Computed values

RhGaSe3, Sn replacing Ga in a sheet, 1/4 substitution
functional: HSE12s
remark: doubtful: a missing or small moment may come from starting with too little spin, or none
calculated width of the largest electronic gap close to EF: 0.805 eV
total magnetic moment per cell: 0.000 μ_B
maximum site-projected spin moment: 0.000 μ_B

rock-salt GaN (space group Fm-3m), Fe replacing Ga, 1/27 substitution
functional: DD-RSH-CAM
remark: doubtful
calculated width of the largest electronic gap close to EF: 2.302 eV
calculated energy separation between the highest filled and lowest empty states: 2.302 eV
total magnetic moment per cell: 1 μ_B
maximum site-projected spin moment: 1.137 μ_B
expt.: undoped GaN (hexagonal, P63mc): band gap = 3.4 eV

BaSbGaS4 (space group P2_1/m), neutral vacant S site (site 3 of 3), supercell of 28 atoms
functional: LDA
calculated width of the largest electronic gap close to EF: 1.694 eV
calculated energy separation between the highest filled and lowest empty states: 1.694 eV

Na3Sn2F6Cl (space group R-3c), Bi replacing Sn, 1/4 substitution
functional: HSE06
remark: doubtful: the run may have ended in a false, metastable or unconverged electronic or spin state
calculated width of the largest electronic gap close to EF: 1.617 eV
total magnetic moment per cell: 0.000 μ_B
maximum site-projected spin moment: 0.000 μ_B
expt.: undoped Na3Sn2F6Cl (R-3c): optical gap = 3.88 eV (UV-vis-NIR diffuse reflectance edge)

Sr2CaP4 (space group Cc), neutral Ca interstitial, supercell of 28 atoms
functional: HSE06
calculated width of the largest electronic gap close to EF: 0.875 eV
calculated energy separation between the highest filled and lowest empty states: 0.875 eV

Sr3GeO (space group Pnma)
functional: r²SCAN+D3(BJ)
calculated width of the largest electronic gap close to EF: 0.616 eV
calculated energy separation between the highest filled and lowest empty states: 0.616 eV

Ga3Al3P4Sb2 (space group Cm), neutral Sb on the P site (site 3 of 4), supercell of 36 atoms
functional: HSE06
calculated width of the largest electronic gap close to EF: 1.439 eV
calculated energy separation between the highest filled and lowest empty states: 1.439 eV

Li3CuCl4 (space group R3m)
functional: HSE06
calculated width of the largest electronic gap close to EF: 3.674 eV
calculated energy separation between the highest filled and lowest empty states: 3.674 eV

ScCrS3 (space group R-3), Ca replacing Sc, 1/6 substitution
functional: HSE06
calculated width of the largest electronic gap close to EF: 1.565 eV
calculated energy separation between the highest filled and lowest empty states: 0.034 eV
total magnetic moment per cell: 17 μ_B
maximum site-projected spin moment: 3.037 μ_B

β-As2Te3, Rh replacing As, 1/14 substitution
functional: HISS
calculated width of the largest electronic gap close to EF: 0.808 eV
calculated energy separation between the highest filled and lowest empty states: 0.808 eV
expt.: undoped As2Te3 (monoclinic, C2/m): band gap = 1.0 eV (0 K)

VNb4O12 (space group P1), Mo substituting for Nb (site 2 of 4), 1 in 8
functional: PBE0-1/3
calculated width of the largest electronic gap close to EF: 4.009 eV
calculated energy separation between the highest filled and lowest empty states: 4.009 eV
total magnetic moment per cell: 3 μ_B
maximum site-projected spin moment: 1.610 μ_B

rhombohedral NdAl3B4O12, neutral B on the Al site, supercell of 40 atoms
functional: HSE06
remark: doubtful
calculated width of the largest electronic gap close to EF: 4.867 eV
calculated energy separation between the highest filled and lowest empty states: 4.867 eV

InAl3As3Sb (space group P3m1), neutral Sb on the As site (next to 4 Al), supercell of 32 atoms
functional: HSE03
calculated width of the largest electronic gap close to EF: 1.007 eV
calculated energy separation between the highest filled and lowest empty states: 1.007 eV

In3GaAl3N7 (space group R3m), neutral vacant In site (site 3 of 3), supercell of 42 atoms
functional: HSE06
calculated width of the largest electronic gap close to EF: 0.572 eV
calculated energy separation between the highest filled and lowest empty states: 0.572 eV
total magnetic moment per cell: 3 μ_B
maximum site-projected spin moment: 0.532 μ_B

Ba2Zr3O8 (space group C2/m), Hf replacing Zr (site 1 of 2), 1/6 substitution
functional: r²SCANh
calculated width of the largest electronic gap close to EF: 5.330 eV
calculated energy separation between the highest filled and lowest empty states: 5.330 eV

chalcopyrite ZnGeAs2, Fe replacing Zn, 1/8 substitution
functional: HSE12s
calculated width of the largest electronic gap close to EF: 1.085 eV
calculated energy separation between the highest filled and lowest empty states: 1.085 eV
total magnetic moment per cell: 4 μ_B
maximum site-projected spin moment: 3.642 μ_B
expt.: undoped ZnGeAs2 (chalcopyrite, I-42d): band gap = 1.16 eV

davemaoite (CaSiO3) (space group Pm-3m), Pb replacing Ca, doped with 25% lead
functional: HISS+SOC
calculated width of the largest electronic gap close to EF: 6.174 eV
calculated energy separation between the highest filled and lowest empty states: 6.174 eV

AlB4N3P2 (space group Imm2)
functional: GFN1-xTB (tight binding)
calculated width of the largest electronic gap close to EF: 2.157 eV
calculated energy separation between the highest filled and lowest empty states: 2.157 eV

CdInPS (space group R3m), Cu replacing Cd, 1/7 substitution
functional: PBEsol
calculated width of the largest electronic gap close to EF: 0.632 eV
calculated energy separation between the highest filled and lowest empty states: 0.000 eV

MgBi2O6 (space group P42/mnm)
functional: PBE0-1/3
calculated width of the largest electronic gap close to EF: 2.838 eV
calculated energy separation between the highest filled and lowest empty states: 2.838 eV
expt.: band gap = 1.8 eV (powder, optical band gap)

InTeI (space group C2/m), neutral In on the Te site, supercell of 36 atoms
functional: vdW-DF-cx
calculated width of the largest electronic gap close to EF: 0.350 eV
calculated energy separation between the highest filled and lowest empty states: 0.000 eV

ordered Hf0.75Ti0.25Te2, Se replacing Te (next to 3 Hf) in a sheet, 1/24 substitution
functional: HSE12
calculated width of the largest electronic gap close to EF: 0.266 eV
calculated energy separation between the highest filled and lowest empty states: 0.266 eV

LiMgFeO3 (space group C2), Sn replacing Fe, 1/8 substitution
functional: r2SCAN
calculated width of the largest electronic gap close to EF: 1.342 eV

CaSiF6 (space group R-3), neutral Si vacancy, 32-atom cell
functional: DD-r²SCANH
remark: doubtful
calculated width of the largest electronic gap close to EF: 6.680 eV

Hg2Zn4S5Se (space group P3m1), neutral vacant Zn site (site 2 of 4), supercell of 36 atoms
functional: PBEsol
calculated width of the largest electronic gap close to EF: 0.532 eV
calculated energy separation between the highest filled and lowest empty states: 0.000 eV

ordered Sn0.5Si0.5O2 (space group Cmmm), Ti replacing Sn, 1/4 substitution
functional: r2SCAN
calculated width of the largest electronic gap close to EF: 2.507 eV
calculated energy separation between the highest filled and lowest empty states: 2.507 eV

Y2VO5 (space group C2/c), Ta replacing Y (6-fold site), 1/8 substitution
functional: HISS
remark: doubtful
calculated width of the largest electronic gap close to EF: 3.296 eV

Rb2GeCl4Br2 (space group I4/mmm), Te replacing Cl, 1/16 substitution
functional: r2SCAN
calculated width of the largest electronic gap close to EF: 0.731 eV
calculated energy separation between the highest filled and lowest empty states: 0.731 eV

Zn4O3S (space group I-42m), Cl replacing S, 1/4 substitution
functional: MS-B86bl
calculated width of the largest electronic gap close to EF: 0.885 eV
calculated energy separation between the highest filled and lowest empty states: 0.000 eV

hexagonal delafossite ScCuO2, Ir replacing Sc, 1/8 substitution
functional: HSE06
calculated width of the largest electronic gap close to EF: 3.486 eV
calculated energy separation between the highest filled and lowest empty states: 3.486 eV
expt.: undoped ScCuO2 (phase not stated): band gap = 3.5 eV

Sn2SSe2Te (space group C2/m)
functional: HSE06
calculated width of the largest electronic gap close to EF: 0.378 eV
calculated energy separation between the highest filled and lowest empty states: 0.378 eV

GaAl3B2P6 (space group C2)
functional: HSE06
calculated width of the largest electronic gap close to EF: 1.596 eV
calculated energy separation between the highest filled and lowest empty states: 1.596 eV